Simulation summary

Compound, Space group, Method, Result, expt.
BaPt2In4, Pnma, r2SCAN, shear elastic modulus 28 GPa; tensile modulus 75 GPa, -
Zn2TiO4, P4322, "r2SCAN, quasi-harmonic to first order", mean linear thermal expansion coefficient at room temperature from r2SCAN 8.5 ×10⁻⁶ K⁻¹; linear thermal expansivity α averaged from 300 K to 1000 K using the r2SCAN meta-GGA 10.0 ×10⁻⁶ K⁻¹; thermodynamic Gruneisen parameter γ_th at room temperature from the r2SCAN meta-GGA 1.49; r2SCAN thermal pressure coefficient at room temperature 4.47 MPa/K, "Zn2TiO4 (alloy, Fd-3m): linear thermal expansion coefficient = 11.7 10⁻⁶/K (293 to 1298 K, high-temperature powder XRD)"
Mg₆ZnMnO₈, "P4/mmm, #123", PBEsol+DMFT at 600 K, relative spectral weight of the magnetic ions at the poorer edge of that gap 0.00 %, -
Fe7Ni3, C2/m, r2SCAN, mass density 8.17 g/cm^3; energy above the lowest-energy combination of other phases 39 meV atom⁻¹; cohesive energy per atom 4.70 eV/atom; density of states at the Fermi level 0.68 per eV per atom, -
Ti2Ta3W, P-1, r2SCAN, V/N 17.3 Å3/atom, -
Ca(N₃)₂(011) surface, "Fddd, #70", r2SCAN, specific surface energy 0.24 J/m2, -
La₃SiSb, "Cmmm, #65", r2SCAN+rVV10, E_form -0.98 eV/atom, -
ordered MgSiSb₀.₅P₁.₅, "C2, #5", AFQMC on cohesion (with the RPA's size correction), AFQMC cohesive energy 3.63 eV/atom; ratio of the correlation contribution to the total cohesive energy 45.1 %, -
RuO₃, "P6₃22, #182", r2SCAN+rVV10, E_form -0.89 eV/atom, -
Mn₂₄Co₅, "C2, #5", r2SCAN, E_form 0.08 eV/atom, -
LiSrGaN2, C2/m, r2SCAN, bulk modulus 95 GPa, -
Al2Si2O7, C2/c, r2SCAN+rVV10, mass density 3.22 g/cm^3; energy above the lowest-energy combination of other phases 13 meV atom⁻¹; cohesive energy per atom 6.56 eV/atom, Al2Si2O7 (metakaolinite): density = 2.6 g/cm³ (298 K)